DFT results

Within GGA-PBEsol, Ti3Sn (space group Pm-3m, cubic) is found to have an average volume per atom of 17.4 Å³ per atom.
ordered Zn0.5Cd0.5Te (space group P-4m2, tetragonal) (superlattice, 4/4 stacking) was studied in r2SCAN meta-GGA, where its average volume per atom equals 31.8 Å³ per atom.
Within HSE06 hybrid DFT, Ba3Sb2O8 (space group R-3m) (-2.4% biaxial strain in the (0001) plane) is found to have an average volume per atom of 17.1 Å³ per atom.
Within DFT-LDA, YIn4As5 (space group I-4m2, tetragonal) is found to have an average volume per atom of 28.5 Å³ per atom.
Within HSE12, D019 Fe3Sn (space group P63/mmc) is found to have an average volume per atom of 15.0 Å³ per atom. In the lab, it shows a volume of 13.98 Å³/atom (diffraction).
Ru2RhAl3 (space group Cmmm, orthorhombic) was studied in PET-OMat-S (machine-learned potential), where its average volume per atom equals 13.5 Å³ per atom.
Within CHGNet 0.3.0 (machine-learned potential), Ca2NI (space group P6_3/mmc, hexagonal) (P = 0.5 GPa) is found to have an average volume per atom of 23.2 Å³ per atom.
Sr2Zn3O5 (space group Immm, orthorhombic) was studied in HSE06 hybrid DFT, where its average volume per atom equals 13.0 Å³ per atom.
Within r2SCAN+D3(BJ)-ATM, B6NP5 (space group Pmm2, orthorhombic) is found to have an average volume per atom of 10.6 Å³ per atom.
Within DFT-LDA, ZnGa7 (space group Fm-3m, cubic) is found to have an average volume per atom of 16.8 Å³ per atom.
Zr2RhZn (space group Fm-3m, cubic) was studied in HSE06 hybrid DFT, where its average volume per atom equals 18.1 Å³ per atom.
TaCu3 (space group P4/mmm, tetragonal) was studied in BEEF-vdW, where its average volume per atom equals 13.9 Å³ per atom.